hybrid DFT (HSE06) predicts that LiMnVO4 (space group Cmcm) (remark: not the ground state) has a theoretical maximum bandgap in the neighbourhood of the Fermi energy of 2.842 eV, a theoretical gap between the highest occupied and lowest unoccupied levels of 2.842 eV and a highest spin moment of any atom of 4.530 μB.
DFT (PBEsol) gives a Sn-for-Sb substitution (next to 3 Al and 1 In) in ordered In0.5Al0.5Sb (space group No. 160) (1 of 14 replaced) a substitution energy E_sub of 0.82 eV.
PET-OMAD-S (machine-learned potential) gives RuPd3 (space group Pm-3m) a bulk modulus B0 of 224 GPa.
PBE+D3(BJ) predicts that a sheet of SbOBr (space group P4/nmm) (2 layers) has an ionization potential (IP) of 6.61 eV.
hybrid DFT (HSE06) gives N substituting for O (next to 1 Hf and 1 Ti) in HfGeTi2O8 (space group P3) (4.17% N) a theoretical gap between the highest occupied and lowest unoccupied levels of 2.277 eV, a M_tot per cell of 1 μB and a highest spin moment of any atom of 0.567 μB.
DFT (PBEsol) gives C1 Si2 (10-10) (space group No. 164) (11.1 Å slab) a γ_surf of 1.29 J m-2.
DFT (PBE) gives a Pb-for-Ga substitution in Cd1 Ga1 In1 Se4 (space group No. 82) (1 of 5 replaced) a substitution energy E_sub of 1.38 eV.
DFT (LDA) predicts that BaSr2Sn3O9 (space group P-3m1) (remark: doubtful: the cell and its end members may not have kept one structure) has a BaSnO3–SrSnO3 mixing energy (Pm-3m endmembers as reference) of 0.753 meV atom⁻¹.
PET-OMat-S (machine-learned potential) predicts that TaNbP4 (space group Cm) has a modulus of rigidity (Hill average) of 89.27 GPa, an E_Hill of 220.6 GPa, a ν_VRH of 0.235, a longitudinal sound speed in the polycrystalline material of 6.164 km/s, a transverse sound velocity vt of the polycrystalline aggregate of 3.626 km/s and a ΘD (elastic) of 472.7 K.
DFT (LDA) gives a neutral vacant Mo site in C1 Hf1 Mo1 N1 (space group No. 156) (supercell size: 36 atoms, reference: pure elements) a formation enthalpy of 5.51 eV.
r2SCAN+rVV10 gives a 2D form of Mo1 S3 Se3 W2 (space group No. 8) (thickness of 2 layers) (remark: doubtful) an electron affinity (EA) of 4.23 eV.
BLYP predicts that Pd1 Si2 Ti1 (010) (space group No. 11) (5.3 Å slab) has a WF of 3.99 eV.
HSE06@PBE gives chalcopyrite LiGaSe2 (110) (8.3 Å slab) an electron affinity (EA) of 3.32 eV.
DFT (r2SCAN) predicts that ordered ZnSe0.5Te0.5 (space group No. 156) has an average volume per atom of 25.6 Å³ per atom.
DFT (PBEsol) predicts that C1 Ge2 Si3 (100) (space group No. 119) (9.1 Å slab) has a DOS within ~0.2 eV of EF of 0.256 states/eV per atom.
DFT (PBEsol) gives a thin (100)-oriented layer of O2 Ru1 (thickness ≈ 9 Å, S substituted for the outermost O) a WF of 5.45 eV.
r2SCAN+D3(BJ)-ATM+SOC gives a neutral vacant Cd site (site 1 of 2) in Cd3 S2 Te2 Zn1 (space group No. 35) (supercell size: 32 atoms, reference: pure elements) (remark: doubtful: it includes the strain energy of another functional's geometry) a formation enthalpy of 2.73 eV.
DFT (PBEsol) predicts that SnGe9Si2 (space group P3m1) has a lattice parameter a of 4.023 Å and a c of 19.92 Å.
DFT (LDA) gives a 2D form of Bi6 S1 Se2 Te6 an electron affinity (EA) of 4.92 eV.
DFT (PBEsol) predicts that Hf1 O9 Pb3 Ti1 Zr1 (space group No. 156) has a highest zone-center phonon frequency of the computed cell of 798.0 cm⁻¹, a Pb3Zr2TiO9–Pb3Hf2TiO9 mixing energy (P3m1 endmembers as reference) of 0.445 meV atom⁻¹ and a hole effective mass (harmonic mean over directions) of 0.693 m₀.
DFT (PBE) predicts that O2 Pb1 Sn1 Sr6 (space group No. 225) has a formation energy from the elements of -1.49 eV atom⁻¹.
RPBE gives O5 Ta2 (space group No. 65) an average volume per atom of 14.3 Å³ per atom. In experiments on O5 Ta2 (Pmmm), the volume is 12.73 Å³/atom (diffraction).
DFT (PBEsol) gives a neutral vacant K site in parascandolaite (KMgF3) (40 atoms per supercell) an average outward relaxation of the first-neighbor shell around the defect of 0.075 Å and a largest displacement of a host atom of 0.075 Å.
PW91 predicts that a neutral vacant Br site in ordered AgBr0.75Cl0.25 (space group No. 221) (supercell size: 32 atoms, reference: pure elements) (remark: doubtful: it includes the strain energy of another functional's geometry) has a formation enthalpy of 1.71 eV.
DFT (LDA) predicts that Al1 Fe4 Ge1 O8 (space group No. 216) has a net magnetization of 1.21 μ_B/atom.
optB88-vdW gives the (11-20) surface of SnCdTe2 (space group R-3m) (8.7 Å film) an electron affinity (EA) of 4.58 eV.
PBE+D3(BJ) predicts that a sheet of β-PbO (space group Pbcm) (1 layer) has an ionization potential (IP) of 4.77 eV.
RPBE+D3 predicts that an As-for-S substitution (site 2 of 2) in 4H-SnS2 (1 of 16 replaced) has a highest spin moment of any atom of 0.456 μB.
DFT (PBE) predicts that Ga1 Te2 Tl1 (101) (space group No. 140) (10.5 Å slab) has a theoretical VBM–CBM gap of 0.51 eV. Experiment gives bulk Ga1 Te2 Tl1 (I4/mcm) a band gap of 1.2 eV (indirect).
PET-OMAD-S (machine-learned potential) predicts that C1 N1 V2 (110) (space group No. 123) (8.3 Å slab) has a γ_surf of 0.99 J m-2.
HSE06@PBE gives Ge2Sb2S5 (space group P-3m1) a theoretical min. direct gap of 0.738 eV.
DFT (PBE) predicts that an As-for-S substitution (next to 3 V) in S4 V1 W1 (space group No. 187) (25% As doping) has a DOS within ~0.4 eV of EF of 0.415 states/eV per atom, a spin polarization around the Fermi energy of 20.48 %, a M_tot per cell of 0.482 μB and a highest spin moment of any atom of 0.562 μB.